Calculated properties

Within r²SCAN+rVV10, I3LaLi2 (R-3m, No. 166) is found to have a crystal density of 5.23 g/cm^3, a formation energy with respect to competing phases of 33 meV per atom, a cohesive energy (E_coh) of 3.28 eV per atom and a density of states at the Fermi level of 0.21 per eV per atom. Within r²SCAN+rVV10, averaged at 300 K, CrLiTe2 (P-3m1, No. 164) is found to have a ⟨m_h*⟩ of 0.58 m_e. scandium oxyiodide (ScOI) (Pmmn, No. 59) was studied in r2SCAN meta-GGA, where its electron density-of-states effective mass equals 2.78 m_e, its lightest principal electron mass equals 0.74 m_e, its CB to CB+1 separation ΔE at the CBM k-point equals 0.72 eV, its hole DOS mass equals 3.76 m_e, its hole effective mass in the lightest direction equals 0.37 m_e and its splitting between the top two valence bands at the VBM equals 0.07 eV. Cl3Hg4 (C2/m, No. 12) was studied in HSE06 hybrid DFT, where its computed E_g^dir equals 2.55 eV. Within r2SCAN meta-GGA, ilmenite-type zinc metasilicate (R-3, No. 148) is found to have a bulk modulus K of 215 GPa. In the lab, it shows a bulk modulus of 216 GPa (powder, static compression to 12 GPa). Within r2SCAN meta-GGA, fcc lanthanum(III) hydride is found to have a crystal density of 5.45 g/cm^3 and a formation energy with respect to competing phases of -30 meV per atom. In the lab, LaH3 (Fm-3m) shows a density of 5350 kg/m³. Li4P2Sr (R-3m, No. 166) was studied in G0W0 with spin-orbit coupling, where its computed energy band gap equals 2.09 eV. Within r²SCAN+D4, Cu4I2S (P21, No. 4) is found to have a computed energy band gap of 1.28 eV. Within r²SCAN+rVV10, lithium fluoride (LiF) (I41md, No. 109) is found to have a formation energy from the elements of -2.95 eV per atom. As measured, LiF (Fm-3m) has a formation enthalpy of -616 kJ/mol, or -3.192 eV/atom (298 K). Within r2SCAN meta-GGA, Cd2Tm2Zn15 (R-3m, No. 166) is found to have an elastic shear modulus of 55 GPa and a modulus of elasticity of 137 GPa. Within r2SCAN meta-GGA, Ca3In2O12Si3 (Ia-3d, No. 230) (remark: without LO-TO splitting) is found to have a highest Γ-point phonon frequency of 984 cm-1. Within HSE06 hybrid DFT, MgHg2ZnS4 (Pmn21) is found to have a computed energy band gap of 1.90 eV. Bi2PdPt (P-3m1, No. 164) was studied in r2SCAN meta-GGA, where its crystal density equals 13.08 g/cm^3, its formation energy with respect to competing phases equals -6 meV per atom, its cohesive energy (E_coh) equals 3.88 eV per atom and its density of states at the Fermi level equals 0.50 per eV per atom. Within HSE06 hybrid DFT, rubidium aluminium molybdate (RbAlMo2O8) (P-3m1, No. 164) is found to have a clamped-ion dielectric permittivity ε(∞) of 2.70, a lowest Γ-point optical vibrational wavenumber of 35 cm-1 and a maximum zone-center phonon frequency with LO-TO splitting of 1040 cm-1. arsenopyrite-type RuSbTe (P21/c, No. 14) was studied in r2SCAN meta-GGA, where its static dielectric constant κ equals 26.7. FH3O (Cc, No. 9) was studied in PBEsol, harmonic, where its softest optical mode frequency at q = 0 in GGA-PBEsol (negative if unstable) equals 104 cm-1, its highest Γ-point phonon frequency without LO-TO splitting (PBEsol) equals 3137 cm-1, its minimum phonon wavenumber over wave vectors that double the unit cell (DFT-PBEsol, negative when imaginary) equals 50 cm-1, its PBEsol frequency of the most unstable phonon mode (negative, or 0 if no mode is unstable) equals 0 cm-1, its PBEsol highest phonon frequency ω_max equals 3142 cm-1 and its centroid of the PBEsol phonon density of states equals 1075 cm-1.